{"formula": "Ge9Si", "sg": "R3m, No. 160", "case": "+2.4% biaxial strain parallel to (0001)", "xc": "Tersoff (force field)", "E(ε) − E(0) [meV atom⁻¹]": 14.34, "average in-plane stress (tensile positive) [GPa]": 4.112}
{"formula": "Ca2TiSnO6", "sg": "P4/mmm, No. 123", "xc": "SevenNet-0 (machine-learned potential)", "lowest ω_opt(Γ) (< 0 if imaginary) [1/cm]": -172.4}
{"formula": "Mg6STe5", "sg": "Cm, No. 8", "xc": "WC", "average electron effective mass [m_e]": 0.19}
{"formula": "TiSiO4 (titanium orthosilicate)", "sg": "P21, No. 4", "case": "lattice fixed to that of SiGeO4", "xc": "rSCAN", "remark": "doubtful", "hole eff. mass (directional harmonic avg.) [m_e]": 2.876}
{"formula": "Mg2HgZnSe4", "sg": "P4mm", "xc": "DFT-PBEsol", "volume per atom [Å3/atom]": 21}
{"formula": "InAl2As3", "sg": "P3m1, No. 156", "case": "-3% biaxial strain parallel to (0001)", "xc": "GLLB-SC", "calculated smallest direct gap [eV]": 1.686}
{"formula": "Tl3AsS3", "sg": "R3m, No. 160", "case": "-2% biaxial strain parallel to (11-20)", "experimental value": "unstrained Tl3AsS3 (R3m): highest zone-centre phonon = 357 cm⁻¹ (powder, 77 K, infrared absorption)", "xc": "DFT-PBEsol", "remark": "without LO-TO splitting", "top zone-centre optical mode [1/cm]": 343}
{"formula": "ScInAlGaN4", "sg": "Imma", "case": "+0.8% biaxial strain in the (010) plane", "xc": "DFT-PBEsol", "distance from In to its farthest first-shell neighbor [Å]": 2.292, "strain perpendicular to the (010) plane [%]": -0.420}
{"formula": "Pb2ZrTiO6 (PZT 50/50)", "sg": "I4mm, No. 107", "xc": "PET-OMAD-S (machine-learned potential)", "volume per atom [Å3/atom]": 13}
{"formula": "1T-titanium diselenide", "xc": "optB88-vdW", "electronic density of states near the Fermi level (within about 0.2 eV) [states/eV per atom]": 0.309, "avg. Fermi velocity v_F [10⁵ m/s]": 3.284}
{"formula": "orthorhombic sodium hydroxide", "case": "under +1.8% shear between [100] and [010]", "xc": "HSE06@PBE", "calculated smallest direct gap [eV]": 4.581}
{"formula": "Sn3S4Se2", "sg": "P-3m1, No. 164", "case": "-0.75% biaxial strain parallel to (0001)", "xc": "DFT (LDA)", "hole eff. mass (directional harmonic avg.) [m_e]": 0.565}